{"formula": "gamma-Si3N4", "xc": "DFT-PBE", "mean atomic volume [Å3/atom]": 8, "lab value": "Si3N4 (P63/m): volume = 10.42 Å³/atom (diffraction)"}
{"formula": "ordered Ta0.5Nb0.5AsP", "sg": "Cm", "xc": "DFT-PBEsol", "mean atomic volume [Å3/atom]": 17}
{"formula": "ZnIn2Se4", "sg": "Aem2", "case": "-1.2% biaxial strain in the (001) plane", "xc": "DFT-PBEsol", "mean atomic volume [Å3/atom]": 26, "lab value": "unstrained ZnIn2Se4 (I-4): volume = 26.60 Å³/atom (diffraction)"}
{"formula": "ordered Hf0.75Zr0.25O2", "sg": "P-42m", "case": "-0.5% uniaxial strain parallel to [001]", "xc": "DFT-PBE", "mean atomic volume [Å3/atom]": 11}
{"formula": "NbMoS4", "sg": "P-6m2", "xc": "GFN1-xTB (tight binding)", "mean atomic volume [Å3/atom]": 17}
{"formula": "LuSiGeNbO8", "sg": "I-4m2", "case": "at 4 GPa", "xc": "PET-OMAD-S (machine-learned potential)", "mean atomic volume [Å3/atom]": 11}
{"formula": "ScMn6Sn4Ge2", "sg": "P6/mmm", "xc": "DFT-PBE", "mean atomic volume [Å3/atom]": 16}
{"formula": "CrZrN2Cl", "sg": "F222", "xc": "SevenNet-l3i5 (machine-learned potential)", "mean atomic volume [Å3/atom]": 15}
{"formula": "AuSbAsCl", "sg": "R3m", "xc": "AM05", "mean atomic volume [Å3/atom]": 24}
{"formula": "CdSnF6", "sg": "R-3", "xc": "SevenNet-l3i5 (machine-learned potential)", "mean atomic volume [Å3/atom]": 17, "lab value": "volume = 15.06 Å³/atom (diffraction)"}
{"formula": "ordered Na0.5Li0.5S", "sg": "P63/mmc", "case": "(0001) plane strained biaxially by -1.5%", "xc": "DFT-PBEsol", "mean atomic volume [Å3/atom]": 19}
{"formula": "Ge3Si", "sg": "C2/m", "case": "+1.6% biaxial strain in the (100) plane", "xc": "DFT-r2SCAN", "mean atomic volume [Å3/atom]": 23}
{"formula": "Be12Pt", "sg": "I4/mmm", "case": "+2.25% uniaxial strain parallel to [001]", "xc": "DFT-PBE", "mean atomic volume [Å3/atom]": 9}
{"formula": "RbCaInP2", "sg": "P-4m2", "xc": "DFT-PBE", "mean atomic volume [Å3/atom]": 35}
{"formula": "ordered W0.5Mo0.5S0.75Te1.25", "sg": "Pm", "xc": "r²SCAN+D3(BJ)", "mean atomic volume [Å3/atom]": 23}
{"formula": "TiPtSSe3", "sg": "P3m1", "xc": "PBE+D3(BJ)", "mean atomic volume [Å3/atom]": 20}
{"formula": "KLaZr2Se6", "sg": "P4/mmm", "case": "under an applied pressure of 1.5 GPa", "xc": "DFT-r2SCAN", "mean atomic volume [Å3/atom]": 28}
{"formula": "potarite (PdHg)", "sg": "P4/mmm", "case": "(001) plane strained biaxially by +4.5%", "xc": "AM05", "mean atomic volume [Å3/atom]": 17, "lab value": "unstrained PdHg (P4/mmm): volume = 16.95 Å³/atom (diffraction)"}
{"formula": "Li2PdAl", "sg": "F-43m", "xc": "revPBE", "mean atomic volume [Å3/atom]": 15, "lab value": "volume = 13.72 Å³/atom (diffraction)"}
{"formula": "Ta2W3CN4", "sg": "Amm2", "case": "+0.5% uniaxial strain parallel to [001]", "xc": "PET-MAD-S 1.6 (machine-learned potential)", "mean atomic volume [Å3/atom]": 10}
{"formula": "Ti2CCd MAX phase", "xc": "PET-OMat-S (machine-learned potential)", "mean atomic volume [Å3/atom]": 15}
{"formula": "ordered Sn0.5Si0.5O2", "sg": "Cmmm", "case": "(001) plane strained biaxially by -2%", "xc": "DFT-PBEsol", "mean atomic volume [Å3/atom]": 10}
{"formula": "Cd7S5Se2", "sg": "R3m", "case": "(0001) plane strained biaxially by -1.5%", "xc": "DFT-PBE", "mean atomic volume [Å3/atom]": 27}
{"formula": "S", "sg": "P3121", "xc": "DFT-PBE", "remark": "doubtful: it relaxed to a cell whose proportions differ from the given one's by over 8%", "mean atomic volume [Å3/atom]": 28, "lab value": "S (Fddd): volume = 25.78 Å³/atom (diffraction)"}